Calculated properties

| Compound | Space group | System | Method | Remark | Result | measured |
|---|---|---|---|---|---|---|
| Ca3Sr | Pm-3m | - | LDA | doubtful | average vF 2.644 10⁵ m/s | - |
| RuFe2Ni | P4/mmm | (110) slab, 6.3 Å thin film | r2SCAN | doubtful: it includes the strain energy of another functional's geometry | specific surface energy 2.21 J/m2 | - |
| cubic diamond (carbon) | - | - | PBE | - | a-axis lattice constant 3.568 angstrom; crystal density 3.513 g/cm^3; avg. NN distance rNN 1.545 angstrom; mean bond length at the C site for 4-fold coordination 1.545 angstrom | a = 3.57 Å (diamond), density = 3.52 g/cm³ (diamond, 300 K) |
| Ge7Si3 | R3m | neutral Ge vacancy (site 4 of 7), 30-atom cell | PBEsol | - | computed E_LUMO − E_HOMO 0.000 eV | - |
| FeB-type YNi | Pnma | (001) surface, 11.0 Å film | PBEsol | - | electronic density of states near the Fermi level (within about 0.2 eV) 0.668 states/eV per atom | - |
| Sb3GaSe4Te2 | Cm | ultrathin sheet, number of layers: 2 | r2SCAN+D3(BJ) | - | avg. NN distance rNN 2.732 angstrom; thickness excluding van der Waals radii 16.48 angstrom; mean interlayer d-spacing 9.720 angstrom | - |
| palladium monosilicide (PdSi) | P213 | (001) slab, 4.9 Å thin film | WC | doubtful: it includes the strain energy of another functional's geometry | specific surface energy 0.95 J/m2 | - |
| silica (SiO2) | I-4 | (110) slab, 18.8 Å thin film | PBE0@PBE | - | computed Eg^dir 6.458 eV | bulk SiO2 (P42/mnm): optical gap = 8.75 eV (single crystal, 290 K, optical absorption threshold) |